crystal  space group  case  theory  remark  volume [Å³/atom]  measured
PtSn₂ intermetallic  Pnnm  -  PET-OMAD-S (machine-learned potential)  -  22.6  PtSn2 (Fm-3m): volume = 22.19 Å³/atom (diffraction)
cobalt boride (Co₂B)  I4/mcm  +1.6% isotropic strain within the (001) plane  DFT-HSE06  -  8.8  unstrained Co2B (I4/mcm): volume = 8.85 Å³/atom (diffraction)
Al₃BN₃P  P3m1  -  optB88-vdW  -  11.1  -
rubidium niobium chloride (Rb₂NbCl₆)  Fm3̄m  -  DFT (LDA)  -  24.8  -
C  R3̄m  +2.4% axial strain in the [0001] direction  GFN1-xTB (tight binding)  -  8.8  unstrained C (Fd-3m): volume = 5.67 Å³/atom (diffraction)
P₂S  P2₁/m  -  r2SCAN+D3(BJ)  -  19.5  -
lithium cobalt gallium oxide (LiCo₂GaO₄)  I4̄2m  -  BLYP  not the ground state  12.1  -
Pd3MgO6  Cmmm  -  PET-OMat-S (machine-learned potential)  -  11.3  -